DFT results

Within r2SCAN+U, CrKCl₃ [C2/c] is found to have a mass density of 2.66 g/cc.

MnF4 [P-1] was studied in r2SCAN+U, where its mass density equals 3.62 g/cc and its DOS(E_F) equals 0.294 per eV per atom.

Within BEEF-vdW, K2CuAlP2 [P42/m] (compare: mixture) is found to have a DFT formation energy E_form (BEEF-vdW) of -0.497 eV per atom, a formation energy uncertainty from the BEEF-vdW ensemble of 0.133 eV per atom, a spread in the energy relative to the mixture of competing phases of 8 meV atom⁻¹ and an ensemble probability of stability against decomposition into its competing phases of 0.0 %.

Sr₃La₂Al₂O₁₁ [I4/mmm] was studied in DFT-r2SCAN, where its mass density equals 5.52 g/cc, its ΔE vs. competing phases equals 32 meV atom⁻¹ and its cohesive energy per atom equals 5.88 eV per atom.

Within r2SCAN+U, FeCrF6 [Fm-3m] is found to have a theoretical smallest direct band-gap energy E_g,dir of 2.51 eV.

Within DFT-PBE, W [Pm-3n] is found to have a formation energy of 0.09 eV per atom.

Within DFT-r2SCAN, MoMgN₂ [R3m] is found to have a formation energy of -1.03 eV per atom.

CaMnPd2O6 [C2/m] was studied in r2SCAN+U, where its total magnetic moment per atom equals 0.00 μB/atom.

orthorhombic perovskite TcSrO₃ [Pnma] was studied in DFT-r2SCAN, where its weak ferromagnetic magnetization μ_0M equals 7.6 mT.

Within r2SCAN+rVV10, P₄Se₂S₂ [Cmc2₁] is found to have a mass density of 2.65 g/cc, a ΔE vs. competing phases of 63 meV atom⁻¹ and a cohesive energy per atom of 3.29 eV per atom.

Within DFT-r2SCAN, CuAc₂O₄ [I4/mmm] is found to have a mean atomic volume of 15.8 Å³/atom.

Pb4MnO5 [P21/m] was studied in r2SCAN+U, where its formation energy equals -1.39 eV per atom.

Within DFT-r2SCAN, W₈CsO₂₄ [P4̄m2] is found to have a mean atomic volume of 16.4 Å³/atom.

Within DFT-r2SCAN, Zn₂MgSe₃ [I4̄m2] is found to have a mean atomic volume of 23.9 Å³/atom.

Within r2SCAN+rVV10, SnAs₄Te₄ [P3̄m1] is found to have a mean atomic volume of 26.7 Å³/atom.

Within DFT-r2SCAN, CuPS [Imm2] is found to have a bulk modulus B_0 of 90 GPa.

potassium chromium disulfide (KCrS₂) [R3̄m] was studied in DFT-r2SCAN, where its mass density equals 3.16 g/cc and its cohesive energy per atom equals 3.82 eV per atom.

MnRuBr6 [R-3] was studied in r2SCAN+U+rVV10 (remark: the magnetic order is undecided), where its maximum local magnetic moment equals 4.48 μB, its magnetization equals 0.17 T, its magnitude of the spin polarisation P at the Fermi energy equals 100 % and its magnetic energy difference ΔE = E_other − E_FM (lowest-energy other order) equals 5 meV per magnetic atom.

NbLaSe₂Br₅ [F222] was studied in r2SCAN+D4, where its formation energy equals -1.46 eV per atom.

W4IrB4 [C2/m] was studied in DFT-r2SCAN, where its bulk modulus B_0 equals 353 GPa.

Within PBE with spin-orbit coupling in second variation, PtNiCo₄ [P6̄] is found to have a magnetocrystalline anisotropy constant K (PBE) of 1.35 MJ/m³, a GGA-PBE anisotropy energy E_MAE per magnetic atom of 0.117 meV and a PBE orbital magnetic moment of the most magnetic atom of 0.077 μB.

MnKCl₄ [R3̄] was studied in DFT-r2SCAN, where its formation energy equals -1.66 eV per atom.

Cu₂AgLiI₄ [P4̄2m] was studied in r2SCAN+rVV10, where its total magnetic moment per atom equals 0.00 μB/atom.

Within DFT-HSE06, BiCsF₄ [P6₃/mmc] is found to have a theoretical smallest direct band-gap energy E_g,dir of 6.19 eV and a mass density of 5.75 g/cc.

Within r2SCAN+U, FeMgGe₂O₆ [C2/c] is found to have a formation energy of -2.10 eV per atom.

Cs2NiBr6 [Fm-3m] was studied in DFT-r2SCAN, where its theoretical band gap equals 0.42 eV.

EuPF₆Cl [R3m] was studied in the Hubbard-I limit (on PBEsol, with multiplets scaled to measurement), where its f-ion valence in the Hubbard-I approximation equals 2.

Within r2SCAN+rVV10, disilyl telluride (Si₂H₆Te) [P2₁] is found to have a formation energy of -0.01 eV per atom.

Experimentally, Fe8TaHf3 (P63/mmc) has an ordered moment of 1.02 μB (for Fe, 2 K, neutron powder diffraction). Within DFT-r2SCAN, Fe₈TaHf₃ [P3m1] is found to have a maximum local magnetic moment of 2.57 μB, a magnetization of 1.04 T, a magnitude of the spin polarisation P at the Fermi energy of 16 % and a magnetic energy difference ΔE = E_other − E_FM (lowest-energy other order) of 46 meV per magnetic atom.

L12 SnPd₃ [Pm3̄m] was studied in DFT-PBE, where its total magnetic moment per atom equals 0.00 μB/atom.

Rh₇MgH₂ [P4/mmm] (element: H) was studied in DFT-PBE, where its energy above the convex hull with all hydrogen removed equals 24 meV atom⁻¹.

AlCdLu [Imma] was studied in DFT-r2SCAN, where its formation energy equals -0.33 eV per atom.